Compound & Symmetry & Case & Theory & Remark & Result & experiment \\
\hline
ThOs2Ge2 & I4/mmm & - & DFT-r2SCAN & - & shear modulus G 84 GPa; elastic modulus 217 GPa & - \\
PrCoB & P4/nmm & - & r2SCAN+DMFT at 600 K with a fixed double counting, paramagnetic & 4f levels left out; 4f moments left out & paramagnetic DMFT band gap 0.0 eV; m*/m$_{band}$ (DMFT) 1.04; instantaneous local moment (DFT+DMFT) 1.385 Bohr magnetons; DMFT persistent local moment 0.05 Bohr magnetons & - \\
ZnO & F-43m & - & DFT-HSE06 & - & mean atomic volume 11.9 Å3/atom & ZnO (P63mc): volume = 11.90 Å³/atom (293 K, diffraction) \\
LaIr2O6 & P-31m & (10-12) surface & DFT-r2SCAN & perhaps lowered by a distortion & γ$_{surf}$ 1.21 J m-2 & - \\
cuspidine-type Gd$_{4}$Ga$_{2}$O$_{9}$ & - & - & DFT-r2SCAN & - & mean atomic volume 14.5 Å3/atom & - \\
orthorhombic perovskite TbFeO$_{3}$ & - & - & r2SCAN+U & - & ρ$_{calc}$ 7.69 g cm⁻³; energy relative to competing phases -19 meV atom⁻¹ & density = 7.657 g/cm³ (single crystal, X-ray density, X-ray diffraction) \\
cubic Mo$_{3}$Ir & Pm$\bar{3}$n & (110)-oriented surface & DFT-r2SCAN & - & γ$_{surf}$ 3.05 J m-2 & - \\
orthorhombic YF3 & Pnma & (101) surface & DFT-r2SCAN & - & VBM depth below vacuum 9.18 eV & - \\
chalcopyrite ZnGeP2 & I-42d & (100) surface & DFT-r2SCAN & - & γ$_{surf}$ 0.98 J m-2 & - \\
tetragonal FeCo$_{4}$ & I4/m & - & the RPA on a reaction (on r2SCAN's orbitals) & - & energy released on reaction with solid S (RPA) 0.92 eV per S atom & - \\
monoclinic NaGa(SO$_{4}$)$_{2}$ & C2/m & - & r2SCAN+rVV10 & - & ρ$_{calc}$ 3.40 g cm⁻³; energy relative to competing phases -13 meV atom⁻¹; cohesive energy 4.55 eV/atom & - \\
kusachiite (Bi$_{2}$CuO$_{4}$) & - & - & DFT-r2SCAN & - & ρ$_{calc}$ 8.58 g cm⁻³; energy relative to competing phases -25 meV atom⁻¹; cohesive energy 3.99 eV/atom & density = 8.64 g/cm³ (kusachiite, X-ray density) \\
rhombohedral RbSnCl$_{3}$ & R3c & - & r2SCAN+rVV10 & - & ρ$_{calc}$ 3.25 g cm⁻³; energy relative to competing phases 24 meV atom⁻¹; cohesive energy 3.31 eV/atom & - \\
tetragonal Ga$_{2}$GeS & I$\bar{4}$2d & - & a fit to the RPA's screening (on r2SCAN's bands) & - & screening parameter μ 1.20 Å⁻¹ & - \\
Ca2MoO5 & C2 & (001) surface & DFT-r2SCAN & - & VBM depth below vacuum 5.46 eV & - \\
ScNiGa5 & P4/mmm & - & DFT-r2SCAN & - & ρ$_{calc}$ 6.73 g cm⁻³; energy relative to competing phases -5 meV atom⁻¹; cohesive energy 3.73 eV/atom; DOS at the Fermi level 0.34 per eV per atom & - \\
Chevrel phase CeMo$_{6}$S$_{8}$ & - & - & r2SCAN+rVV10 & - & ρ$_{calc}$ 5.89 g cm⁻³; energy relative to competing phases -57 meV atom⁻¹; cohesive energy 5.44 eV/atom; DOS at the Fermi level 0.38 per eV per atom & - \\
Ag5Cr2F12 & P-1 & - & r2SCAN+U & - & maximum magnetic moment on an individual atom 2.31 Bohr magnetons; volume magnetization μ$_{0M}$ 0.22 T; magnitude of the spin polarisation P at the Fermi energy 100 %; energetic preference for ferromagnetism over the lowest-lying alternative ordering 18 meV per magnetic atom & - \\
cubic CrB$_{4}$ & Im$\bar{3}$m & - & DFT-r2SCAN & - & formation energy 0.71 eV/atom & - \\
triclinic Ba$_{2}$B$_{10}$O$_{17}$ & P$\bar{1}$ & - & DFT-HSE06 & - & calculated E$_{g}$^dir 7.72 eV & - \\
TlFeO₃ & Pnma, No. 62 & start: HSE06 & DFT (HSE06) & - & HSE06 starting-point band gap for G0W0 1.51 eV & - \\
SrAlH5 & Pbcm & - & DFT-HSE06 & - & calculated bandgap energy 3.85 eV & - \\
tetragonal Ba$_{8}$Y$_{4}$CuMo$_{3}$O$_{24}$ & I4/mmm & - & r2SCAN+U+rVV10 & - & ρ$_{calc}$ 6.15 g cm⁻³; energy relative to competing phases 23 meV atom⁻¹ & - \\
Cu2Mg(PO4)2 & P1 & - & the RPA on the spins' coupling (on r2SCAN+U's orbitals) & - & RPA ferromagnetic stabilization energy -2 meV per magnetic atom & - \\
sillenite Bi$_{12}$GeO$_{20}$ & - & - & a fit to the RPA's screening (on r2SCAN's bands) & - & screening parameter μ 1.29 Å⁻¹ & - \\
orthorhombic In$_{2}$S$_{3}$ & Imm2 & - & r2SCAN+rVV10 & - & ρ$_{calc}$ 4.18 g cm⁻³; energy relative to competing phases 69 meV atom⁻¹; cohesive energy 3.61 eV/atom & In2S3 (I41/amd): cohesive energy = 3.45 eV per atom (heats of formation); In2S3 (β, I41/amd): density = 4.61 g/cm³ \\
NdFeO3 & Pnma & (001) surface & r2SCAN+U & - & γ$_{surf}$ 1.42 J m-2 & - \\
hexagonal Ti$_{10}$Si$_{3}$As$_{3}$ & P$\bar{6}$2m & - & DFT-r2SCAN & - & incompressibility 142 GPa & - \\
LiMoN2 & R3m & - & r2SCAN+DMFT at 600 K & - & DMFT magnetic-ion character of the band-edge states (lesser of the two edge values, 0 if there is no gap or a broad band defines it) 0.00 % & - \\
chalcopyrite LiInSe$_{2}$ & - & - & r2SCAN+rVV10 & - & magnetic moment 0.00 μB/atom & - \\
trigonal Ho$_{2}$GeCl$_{2}$ & P$\bar{3}$m1 & - & DFT-HSE06 & 4f levels left out & calculated bandgap energy 0.36 eV & - \\
RbNa2YI6 & R3 & (0001) surface & r2SCAN+rVV10 & - & γ$_{surf}$ 0.14 J m-2 & - \\